Simulation summary

At the DFT-PBE level, GaCrSe2 [R-3m] shows a volume per atom of 21.0 A^3/atom.
According to r2SCAN+U, KBaMo2O6 [F-43m] has a ΔEf of -2.39 eV atom⁻¹.
According to DFT-r2SCAN, La4Pt11Au3 [R-3m] has a shear modulus G of 54 GPa and a tensile modulus of 145 GPa.
According to r2SCAN+rVV10, CsYCuSe3 [Cmcm] has a ΔEf of -1.40 eV atom⁻¹.
According to r2SCAN+rVV10, CsTaS3 [Pnma] has a shear modulus G of 9 GPa and a tensile modulus of 23 GPa.
At the r2SCAN+rVV10 level, Li2CaSiSe4 [I-4] shows a total magnetic moment per atom of 0.00 Bohr magnetons per atom.
According to DFT-r2SCAN, Ca2BiVO6 [Cmc21] has a K0 of 69 GPa.
At the r2SCAN+rVV10 level, BaZnSn2S6 [P1] shows a ΔEf of -0.98 eV atom⁻¹.
At the r2SCAN+U level, V7O8 [P-1] shows a calculated direct gap Eg^dir of 0.38 eV.
According to r2SCAN+U+rVV10, NaMnF4 [P21/c] has a volume per atom of 12.6 A^3/atom. Measurements on it find a volume of 12.78 Å³/atom (diffraction).
At the r2SCAN+rVV10 level, VIBr2 [Cmcm] shows a volume per atom of 30.6 A^3/atom.
At the r2SCAN+rVV10 level, BaAg2Se2 [P-3m1] shows a ΔEf of -1.03 eV atom⁻¹.
At the DFT-r2SCAN level, Co2F7 [Cm] shows a volume per atom of 12.9 A^3/atom.
At the r2SCAN+D4 level, RhTe6Br3 [R-3c] shows a ΔEf of -0.35 eV atom⁻¹.
According to DFT-r2SCAN, Ba2LuNbO6 [Fm-3m] has a volumetric mass density of 7.16 g/cm³ and a ΔE vs. competing phases of -83 meV atom⁻¹.
At the DFT-HSE06 level, Li4SeO5 [I4] shows a calculated band gap of 4.20 eV.
At the DFT-HSE06 level, LaB3O6 (lanthanum metaborate) [R3] shows an ion-clamped dielectric constant of 3.47, a lowest optical phonon frequency at Γ of 148 cm^-1 and a highest Γ-point phonon frequency including LO–TO splitting of 1211 cm^-1.
At the DFT-PBE level, K2NaAlSb2 [Ibam] shows a volume per atom of 33.3 A^3/atom.
According to the learned potential PET-OMATPES, at its own relaxed structure and not DFT's, LiCr2O4 [Pmc21] has a MLIP-relaxed volume of 9.44 A^3/atom, a MLIP formation energy (MLIP-relaxed structures) of -2.390 eV atom⁻¹ and a machine-learned force field energy above the hull of competing phases at MLFF-optimised geometries of -14 meV atom⁻¹.
At the DFT-r2SCAN level, YMn4Ni8 [P6/mmm] shows a volumetric mass density of 7.73 g/cm³, a ΔE vs. competing phases of 63 meV atom⁻¹, an energy of cohesion of 4.41 eV atom⁻¹ and a total DOS at the Fermi energy of 0.68 per eV per atom.
At the r2SCAN+U level, Fe4PdF15 [C2] shows a largest site-resolved magnetic moment of 4.08 Bohr magnetons, a Js of 0.00 T and a magnetic energy difference ΔE = E_other − EFM (lowest-energy other order) of -78 meV per magnetic atom.
According to r2SCAN+rVV10, RbCu2I3 [Cmcm] has a total magnetic moment per atom of 0.00 Bohr magnetons per atom.
According to r2SCAN+U, LiMnO2 [I41/amd] has a volume per atom of 8.9 A^3/atom. Experiment gives LiMnO2 (Pmmn) a volume of 9.24 Å³/atom (diffraction).
At the DFT-r2SCAN level, Ba2Mg2PtZn5 [P4mm] shows a ΔEf of -0.31 eV atom⁻¹.